Simulation summary

crystal & symmetry & system & method & result & expt. \\
\hline
CrPt4AuP & P4/mmm & - & PBEsol & C$_{13}$ 171.5 GPa; C$_{33}$ 319.6 GPa; C$_{44}$ 49.67 GPa; maximum site-projected spin moment 3.341 μ_B; Poisson's ratio (Hill) 0.376; longitudinal sound velocity v$_{l}$ (polycrystalline) 4.289 km/s & - \\
BaSrRhH5 & Imm2 & +2.4% uniaxial strain along [100] & r²SCAN & directional harmonic mean hole mass ⟨1/m$_{h}$*⟩⁻¹ 1.690 mₑ; strain energy E$_{s}$ 1.080 meV atom⁻¹; tension-positive uniaxial stress 1.095 GPa & - \\
C$_{20}$H$_{14}$S$_{2}$ & No. 14 & - & HSE06+D3 & computed minimum vertical band gap 1.867 eV & - \\
SiZr$_{2}$ & No. 62 & (001) plane strained biaxially by +2.4% & PBEsol & mean atomic volume 20 Å³ per atom & unstrained SiZr2 (I4/mcm): volume 19.29 Å³/atom (diffraction) \\